DFT-PBE gives monoclinic Ga2AlInO6 (gallium aluminum indium oxide) in Cm a volume of 11.6 Å³/atom.
MACE-MPA-0 (machine-learned potential) predicts that monoclinic O2Pb4SeTe in P2/m has a volume of 24.6 Å³/atom.
When O2Si (P3221) is measured, the volume is 12.55 Å³/atom (diffraction). non-SCC DFTB (tight binding) predicts that orthorhombic O2Si in Pna2_1 has a volume of 13.9 Å³/atom.
EAM (force field) predicts that tetragonal TiAl intermetallic in P4/nmm (remark: doubtful: it relaxed to a cell whose proportions differ from the given one's by over 8%) has a volume of 16.6 Å³/atom.
When O2Ti (Pbca) is measured, the volume is 10.72 Å³/atom (diffraction). Buckingham (force field) predicts that brookite (O2Ti) has a volume of 10.6 Å³/atom.
Experiment gives Si2Ti (Fddd) a volume of 14.14 Å³/atom (diffraction). MACE-MPA-0 (machine-learned potential) predicts that C54 Si2Ti in Fddd has a volume of 14.0 Å³/atom.
In experiments on K2SiF6 (Fm-3m), the volume is 14.95 Å³/atom (298 K, diffraction). DFT (LDA) predicts that cubic K2SiF6 in Fm-3m has a volume of 13.2 Å³/atom.
DFT-PBEsol predicts that hexagonal CaIn2 intermetallic in P6_3/mmc has a volume of 26.2 Å³/atom.
PET-MAD-S 1.6 (machine-learned potential) gives Na2Bi2S3Te in Cm a volume of 26.1 Å³/atom.
DFT-PBE gives Zn5S2Se2Te in I-4m2 a volume of 23.2 Å³/atom.
DFT-PBEsol predicts that PtPdTe4 in P21/c has a volume of 23.7 Å³/atom.
DFT-PBE gives orthorhombic AsMo2P in Pmc2_1 a volume of 15.5 Å³/atom.
PET-MAD-S 1.6 (machine-learned potential) predicts that monoclinic Bi2SSb2Te5 in Cm has a volume of 33.9 Å³/atom.
SevenNet-0 (machine-learned potential) gives monoclinic HgZn5Te6 (mercury zinc telluride) in Cm a volume of 30.6 Å³/atom.
DFT-PBEsol predicts that orthorhombic Cd2Pb5Se2SnTe6 in Fmmm has a volume of 30.1 Å³/atom.
rev-vdW-DF2 gives Cr2F3Cl3 in R3 a volume of 17.4 Å³/atom.
PET-OMat-S (machine-learned potential) gives monoclinic AlAs4Ga2In2P in Cm a volume of 25.3 Å³/atom.
Experiment gives PbTe (Fm-3m) a volume of 33.60 Å³/atom (diffraction). PET-OMat-S (machine-learned potential) predicts that rock-salt PbTe in Fm-3m has a volume of 35.5 Å³/atom.
PBE+D3(BJ) predicts that VSe2 in P-3m1 has a volume of 18.8 Å³/atom.
DFT-PBEsol predicts that monoclinic HfO8TiVW in P2 has a volume of 12.2 Å³/atom.
PET-OMat-S+D3(BJ) (machine-learned potential) predicts that rhombohedral BrClHf2N2 in R3m has a volume of 17.5 Å³/atom.
PET-OMat-S (machine-learned potential) predicts that PdNiGe in P4/nmm has a volume of 13.8 Å³/atom.
DFT (r2SCAN) gives SiSn in F-43m a volume of 27.2 Å³/atom.
In the lab, GaS (P63/mmc) shows a volume of 21.57 Å³/atom (diffraction). SevenNet-l3i5+D3(BJ) (machine-learned potential) predicts that rhombohedral GaS (gallium sulfide) in R-3m has a volume of 21.5 Å³/atom.
DFT-PBE predicts that rhombohedral Ga4AlIn3N8 (gallium aluminum indium nitride) in R-3m has a volume of 10.9 Å³/atom.
DFT (r2SCAN) predicts that cubic C4SiSn3 in P-43m has a volume of 14.4 Å³/atom.
DFT-PBEsol gives cubic CGe3Si4 in P-43m a volume of 18.1 Å³/atom.
DFT-PBE gives tetragonal CeFeSi (cerium iron silicide) in P4/nmm a volume of 18.2 Å³/atom.
r²SCAN+D3(BJ) predicts that SnGeS2Se2 in C2/m has a volume of 23.3 Å³/atom.
PBE+D3(BJ) predicts that rhombohedral BiSbTe3 in R3m has a volume of 32.5 Å³/atom.
DFT (r2SCAN) gives orthorhombic Cs2Hg2SSe5Y2 in Amm2 a volume of 31.3 Å³/atom.
Experiment gives O4Pb3 (P42/mbc) a volume of 18.20 Å³/atom (293 K, diffraction). DFT-PBEsol predicts that tetragonal O4Pb3 has a volume of 18.6 Å³/atom.